Computed values

compound & symmetry & system & experiment & method & remark & result \\
\hline
ordered Mg$_{0.5}$Zn$_{2.5}$Pd & C2/m, No. 12 & - & - & HSE & - & atomic volume 15.4 Å3/atom \\
InGaS3 & P61 & Nb substituting for In, 1 in 6 & - & MS-PBEl & - & total spin moment per cell 2 μ_B; largest atomic spin magnetic moment 1.320 μ_B \\
CoAsO$_{4}$ & Imma, No. 74 & (110) surface, 4.0 Å thick & - & r²SCAN & - & largest atomic spin magnetic moment 1.726 μ_B \\
1T-NbS$_{2}$ & - & - & NbS2 (P63/mmc): band gap 0 eV (a metal, no gap) & GGA-PBEsol & - & calculated energy gap 0.00 eV \\
GaAl$_{2}$PAs$_{2}$ & Immm, No. 71 & (100) surface, 3.6 Å thick & - & HSE & - & calculated lowest direct bandgap 1.098 eV \\
CoNiCu$_{2}$ & C2/m, No. 12 & - & - & PET-OMat-S (machine-learned potential) & - & formation energy from the elements 0.13 eV/atom \\
CsKCdPb & Ama2 & Ga substituting for Pb, 1 in 8 & - & GGA-PBEsol & - & total spin moment per cell 1 μ_B; largest atomic spin magnetic moment 0.136 μ_B \\
Hf$_{4}$ZnInC$_{2}$ & P-6m2, No. 187 & neutral zinc on the hafnium site (site 1 of 2), 32 atoms/cell & - & r²SCAN & - & mean radial shift ⟨Δr⟩ of the defect's first neighbours (negative if inward) 0.063 Å; maximum atomic displacement in the host lattice 0.113 Å \\
L12 VRh$_{3}$ & - & - & - & optB88-vdW & - & density of states within about 0.4 eV of the Fermi energy 0.779 states/eV per atom \\
Fe4Al3Si & P4/mmm & (110) surface, 7.9 Å film & - & PET-OMat-S (machine-learned potential) & - & E$_{surf}$ 1.93 J/m2 \\
perovskite NaCoF$_{3}$ & - & (100) surface, 5.6 Å thick & - & r²SCAN & not the ground state & VBM depth below vacuum 5.13 eV \\
Ti$_{2}$Ru$_{4}$PtAl$_{3}$ & R3m, No. 160 & neutral platinum on the ruthenium site (site 2 of 4), 30-atom supercell, referenced to the pure elements & - & r2SCAN+SOC & doubtful: it includes the strain energy of another functional's geometry & ΔE$_{f}$ -0.95 eV \\
CuCo$_{2}$As$_{2}$O$_{8}$ & P-1, No. 2 & - & - & r2SCAN+rVV10 & - & m$_{e}$* 2.67 m_0 \\
YAsSe & Pnma, No. 62 & (010) surface, 9.6 Å thick & - & r²SCAN & - & E$_{vac}$ − E$_{F}$ 4.83 eV \\
Sr2Pt4NiGa3 & P-4m2 & - & - & GGA-PBEsol & - & density of states within about 0.4 eV of the Fermi energy 0.550 states/eV per atom \\
cesium hexabromotungstate(IV) & Fm$\bar{3}$m, No. 225 & - & - & LDA+SOC & - & density of states within about 0.2 eV of the Fermi energy 1.034 states/eV per atom \\
BaAgSn & P4/nmm & - & - & BEEF-vdW & - & calculated energy gap 0.00 eV \\
SrRuCoAs$_{2}$ & I-4m2, No. 119 & barium-for-strontium substitution, 1/5 substitution & - & SCAN+rVV10 & doubtful: it includes the strain energy of another functional's geometry & substitutional energy -0.05 eV \\
Ti$_{2}$Rh & I4/mmm, No. 139 & - & - & PBEsol+DMFT & - & largest long-lived d-shell local moment in the paramagnetic state 0.050 μ_B; max. instantaneous d moment 1.624 μ_B; quasiparticle mass enhancement 1.149 \\
ordered In$_{0.25}$Ga$_{0.75}$N & Pmm2, No. 25 & carbon-for-nitrogen substitution (next to 2 Ga and 2 In), 1/16 substitution & - & r2SCAN+D4 & - & total spin moment per cell 1 μ_B; largest atomic spin magnetic moment 0.409 μ_B \\
Ni$_{3}$Te$_{2}$Se$_{4}$ & C2/m, No. 12 & (110) surface, 7.2 Å thick & - & r2SCAN+rVV10 & - & density of states within about 0.2 eV of the Fermi energy 0.587 states/eV per atom \\
InSiS$_{3}$ & - & neutral silicon on the indium site in a sheet, 30-atom supercell, referenced to the pure elements & - & LAK & doubtful: it includes the strain energy of another functional's geometry & ΔE$_{f}$ 1.70 eV \\
Pt$_{5}$NiGe$_{3}$ & Cm, No. 8 & neutral germanium vacancy defect (next to 2 Ni and 7 Pt), 27 atoms/cell & - & r2SCAN+SOC & - & density of states within about 0.4 eV of the Fermi energy 0.517 states/eV per atom \\
Sr3RuFe2O9 & P-3m1 & - & - & HSE & doubtful & largest atomic spin magnetic moment 3.968 μ_B \\